At the PBEsol level, Au4CuGa in Cmmm shows a formation energy of -0.1 eV per atom.
According to PBEsol+SOC, BaAuZn2 in R3m (on the lattice of BaCuZn2) has a density of states within about 0.2 eV of the Fermi level of 0.552 states/eV per atom and a mean Fermi velocity of 5.428 10⁵ m/s.
At the HSE06 level, Au2Al2SeS3 in Cm shows a volume of 25 Å³ per atom.
According to PET-OMat-S (machine-learned potential), In3BSbAs3 in Amm2 has a formation energy of 0.0 eV per atom.
According to r²SCAN, monoclinic digallium trisulfide (at 2 GPa) has a lattice constant a of 11.02 Å, a lattice constant b of 6.348 Å, a lattice constant c of 6.985 Å, a density of 3.737 g/cm³ and a change in volume of -4.706 %. In experiments on Ga2S3 (Cc) at ambient pressure, the density is 3.7 g/cm³. In experiments on Ga2S3 (monoclinic alpha'-Ga2S3, Cc), a = 11.127, b = 6.412, c = 7.038 Å (300 K, powder XRD, on the paper's own axes).
According to HSE06, CsKLi4AsP in Pmm2 (on the lattice of CsRbLi4AsP) has a calculated band gap of 1.2 eV.
At the r²SCAN level, Zr2CuGe in P4/mmm shows a formation energy of -0.4 eV per atom.
At the r²SCAN level, NbTaWMo in Cmm2 shows an electron-phonon coupling constant λ of 0.395 and an electrons' mean free path at 300 K of 10.71 nm.
At the r2SCAN0+SOC level, Ba4SeS2Te in Pmmm (+1.5% uniaxial strain along [001]) shows a calculated smallest direct gap of 3.333 eV.
At the r²SCAN level, hafnium lead carbide (Hf2PbC) in P6_3/mmc (-0.75% biaxial strain in the (0001) plane) shows a volume of 18 Å³ per atom.
At the HSE06 level, Ag2TeI4 in I4/m (+1.6% biaxial strain in the (100) plane) shows a calculated band gap of 2.5 eV.
At the PBEsol+DMFT level, VReSb4 in Cm shows a calculated band gap of 0.0 eV.
At the r²SCAN level, Mn2GeS4 in I-42m (remark: doubtful: it relaxed to a cell whose proportions differ from the given one's by over 8%) shows a bulk modulus of 36 GPa.
At the HSE06 level, scheelite-type lead tungsten oxide in I4_1/a (started as C2/c) shows a calculated smallest direct gap of 4.553 eV. In experiments on it, the band gap is 4.7 eV (thermoluminescence and photocurrent).
According to PBEsol, Hf2Ti2CN in Pm has a resistivity at 300 K of 26 μΩ cm.
At the PBEsol level, Pt2AuCu in P4/mmm shows a formation energy of 0.0 eV per atom.
At the TM level, ZrNbP in I4/mmm shows a density of states within about 0.2 eV of the Fermi level of 0.514 states/eV per atom.
According to PBEsol, cubic VFeSb has a highest zone-centre vibration of the computed cell of 331.2 cm⁻¹.
At the SevenNet-l3i5 (machine-learned potential) level, Ca3InN in Pm-3m shows a volume of 24 Å³ per atom.
At the r²SCAN level, ordered Sn2Se1.5S1.5 in P2/m shows a density of states within about 0.4 eV of the Fermi level of 0.359 states/eV per atom.
According to HSE06, VNi5 in C2/m has a density of states within about 0.2 eV of the Fermi level of 0.512 states/eV per atom, a shear modulus (Hill average) of 88.85 GPa, a Young's modulus (Hill average) of 235.9 GPa, a Poisson's ratio (Hill average) of 0.328, a longitudinal speed of sound in a polycrystal of 6.226 km/s and a transverse speed of sound in a polycrystal of 3.152 km/s.
At the PBEsol+SOC level, HfPdGa in P-6m2 shows a volume of 16 Å³ per atom. In the lab, HfPdGa (P-62c) shows a volume of 16.99 Å³/atom (293 K, diffraction).
According to HISS, CaThF6 in Fm-3m has a mean electron effective mass of 0.67 electron masses.
At the SCAN0 level, ordered Ga0.5Al0.5N in P4/mmm (+1.5% uniaxial strain along [100]) shows a calculated smallest direct gap of 4.417 eV.
According to SG4, NaLi2Zr3Rh3Sn3 in Imm2 has a calculated band gap of 1.3 eV.
At the r²SCAN level, RhAl3S6 in R-3 (-0.8% uniaxial strain along [0001]) shows a static dielectric constant of 16.
At the r2SCAN+rVV10 level, MoCo4Al3 in P4/mmm shows a calculated band gap of 0.0 eV.
At the PBEsol level, Ca3As2 in P-3m1 (remark: doubtful) shows a mean electronic relative permittivity of 8.653 and a long-wavelength refractive index (mean over directions) of 2.942.
According to optB86b-vdW, Pd5PtAg2 in P2/m has a volume of 15 Å³ per atom.
According to PBEsol, ordered Ga0.8Al0.2Sb in I-4 has a bulk modulus of 52 GPa.
According to r²SCAN, MnFe2Si in Fm-3m (+1.2% shear strain between [110] and [001]) (remark: without LO-TO splitting) has a highest zone-center phonon frequency of 358 cm⁻¹.
According to BEEF-vdW, Na2CdI4 in I-42m (remark: doubtful: it relaxed to a cell whose proportions differ from the given one's by over 8%) has a formation energy of -1.2 eV per atom.